DFT results

Task: estimate the DFT-r2SCAN result for Ni6AlSe2 (I4mm, No. 107) (remark: doubtful: two programs disagree under PBEsol).
Answer: first-shell ⟨d⟩ at the Se site 2.406 Å

Task: estimate the DFT (LDA) result for C4H8Cl2N8Zn (P21/c, No. 14) (remark: doubtful).
Answer: electron effective mass 2.67 m_0

Task: estimate the r2SCAN-L result for VRe3Te8 (R-3m, No. 166) (remark: doubtful: it includes the strain energy of another functional's geometry).
Answer: formation energy from the elements 0.10 eV atom⁻¹

Q: What does r2SCAN+D4 give for ordered Mg0.25Zn0.75Te (P3m1, No. 156)?
A: The reciprocal of the direction-averaged inverse hole effective mass is 0.310 m_0.

Q: What does DFT-r2SCAN give for ordered Hf0.5Ti2.5Ga2 (P4/m, No. 83)?
A: The formation energy from the elements is -0.46 eV atom⁻¹.

Q: What does DFT-r2SCAN give for 3R-AgScO2?
A: The cell volume per atom is 13.8 Å³ per atom.

Q: What does SevenNet-0 (machine-learned potential) give for AlB2 (P6/mmm)?
A: The cell volume per atom is 8.6 Å³ per atom.

Task: estimate the MACE-MPA-0 (machine-learned potential) result for ordered Zr0.5Hf0.5Si0.5Ge0.5 (Pmmm, No. 47) (remark: without LO-TO splitting).
Answer: highest Γ-point phonon frequency 300 cm⁻¹

Q: What does DFT-PBEsol give for SrMoO4 (I41/amd, No. 141)?
A: The shear modulus (VRH average) is 21.98 GPa, the isotropic Young's modulus in the Voigt–Reuss–Hill (VRH) scheme is 59.37 GPa, the elastic tensor component C11 is 125.2 GPa, the elastic tensor component C12 is 23.79 GPa and the elastic tensor component C13 is 37.93 GPa.
Measurements on SrMoO4 (I41/a) find a shear modulus of 36.37 GPa (298 K, Hill average from single-crystal elastic constants, ultrasonic pulse) and a Young's modulus of 87 GPa.

Task: estimate the DFT (LDA) result for W3C2 (Cmcm, No. 63).
Answer: density of states N(E) averaged over approximately EF ± 0.2 eV 0.328 states/eV per atom

Task: estimate the DFT-r2SCAN result for NbTa2Fe3 (P4/mmm).
Answer: formation energy from the elements -0.01 eV atom⁻¹

Task: estimate the DFT-r2SCAN result for CoSn2 (I4/mcm, No. 140).
Answer: cell volume per atom 18.0 Å³ per atom
When it is measured, the volume is 18.42 Å³/atom (diffraction).

Task: estimate the DFT-r2SCAN result for InGa6P7 (I-4m2, No. 119) (+2% biaxial strain in the (110) plane, other dimensions held).
Answer: electron effective mass 0.11 m_0

Q: What does DFT-r2SCAN give for Ag2GeO3 (Imm2, No. 44)?
A: The ρ_calc is 6.541 g/cm^3, the average nearest-neighbour interatomic distance is 1.902 Å, the lattice constant a is 3.025 Å, the unit-cell edge length b is 11.46 Å, the c-axis lattice parameter is 4.929 Å and the mean distance between the silver site and the 3 closest atoms is 2.290 Å.

Task: estimate the DFT-r2SCAN result for TiIrRhIn (I-4m2, No. 119).
Answer: ρ_calc 12.20 g/cm^3, average nearest-neighbour interatomic distance 2.741 Å, lattice constant a 4.219 Å, c-axis lattice parameter 7.004 Å and mean distance between the indium site and the 12 closest atoms 2.822 Å

Task: estimate the DFT-r2SCAN result for MgInAsSe (R3m, No. 160).
Answer: calculated electronic band gap 1.03 eV

Task: estimate the DFT-r2SCAN result for NaSr2Fe2N3 (C2/c, No. 15) (-3% uniaxial strain along [100]).
Answer: net magnetization 0.00 Bohr magnetons per atom

Q: What does DFT-r2SCAN give for Ba2SrAl2As4 (C2/m)?
A: The cell volume per atom is 28.4 Å³ per atom.

Q: What does SevenNet-0 (machine-learned potential) give for CuMn2InTe4 (I-42m)?
A: The shear modulus (VRH average) is 10.68 GPa, the isotropic Young's modulus in the Voigt–Reuss–Hill (VRH) scheme is 29.56 GPa, the VRH Poisson's ratio is 0.385, the isotropic aggregate VP is 3.289 km s⁻¹, the transverse elastic wave velocity in the polycrystal is 1.425 km s⁻¹ and the Debye temperature from elastic constants is 151.7 K.

Task: estimate the DFT (LDA) result for TiCo4Cu (F-43m, No. 216) (remark: doubtful: it includes the strain energy of another functional's geometry).
Answer: formation energy from the elements -0.12 eV atom⁻¹

Task: estimate the vdW-DF2 result for TiV4Mo (F-43m, No. 216) (remark: doubtful: the average over energy may be far from the value at the Fermi level itself, and can even change the other way).
Answer: density of states N(E) averaged over approximately EF ± 0.2 eV 1.737 states/eV per atom

Q: What does DFT-r2SCAN give for ordered Pb2CdTe0.5S0.5Se2 (C2, No. 5) (+1.6% biaxial strain in the (100) plane, other dimensions held)?
A: The strain-induced change in total energy is 3.719 meV per atom and the avg. in-plane stress (+ = tension) is 1.336 GPa.

Task: estimate the DFT (LDA) result for Ta2Co3NiSi4 (P-4m2, No. 115).
Answer: net magnetization 0.00 Bohr magnetons per atom

Task: estimate the PET-MAD-S 1.6 (machine-learned potential) result for AlB4P5 (R3m).
Answer: K0 141 GPa

Q: What does DFT (LDA) give for Ta2Ti2Cu3 (P3m1, No. 156)?
A: The density of states N(E) averaged over approximately EF ± 0.2 eV is 1.079 states/eV per atom.

Q: What does DFT (LDA) give for ordered Cs2AuAs0.5P0.5 (Amm2, No. 38) (-2.4% uniaxial strain along [100], other dimensions held)?
A: The calculated electronic band gap is 0.79 eV.

Task: estimate the DFT-HSE06 result for chalcopyrite CuAlS2 (+0.5% biaxial strain in the (001) plane).
Answer: lattice constant a 5.358 Å, c-axis lattice parameter 10.39 Å, ρ_calc 3.443 g/cm^3, average nearest-neighbour interatomic distance 2.279 Å, shortest Cu nearest-neighbour distance 2.335 Å and maximum first-shell bond length around copper 2.335 Å
Experimentally, unstrained CuAlS2 (I-42d) has a = 5.323 Å. Experimentally, unstrained CuAlS2 (chalcopyrite, I-42d) has a density of 3.47 g/cm³.

Q: What does PBEsol+DMFT give for MnCoHfSi2 (I-4m2, No. 119)?
A: The maximum long-time d-shell magnetic moment in the paramagnetic phase is 0.571 μ_B, the largest instantaneous d-electron local moment is 1.915 μ_B and the mass enhancement factor is 1.426.

Q: What does DFT-PBEsol give for SrPbMgH6 (P3m1, No. 156)?
A: The formation energy from the elements is -0.13 eV atom⁻¹.

Q: What does DFT-r2SCAN give for In3GaNAs3 (R3m, No. 160) (at 2 GPa)?
A: The density of states N(E) averaged over approximately EF ± 0.2 eV is 0.112 states/eV per atom.

Q: What does DFT (LDA) give for hexagonal delafossite ScCuO2 (+1.5% shear strain between [11-20] and [1-100])?
A: The calculated electronic band gap is 2.33 eV.
Experiment gives unstrained ScCuO2 (phase not stated) an optical gap of 3.3 eV.

Task: estimate the DFT (LDA) result for SnCd2HgS4 (I-42m, No. 121) (remark: doubtful).
Answer: electron effective mass 0.75 m_0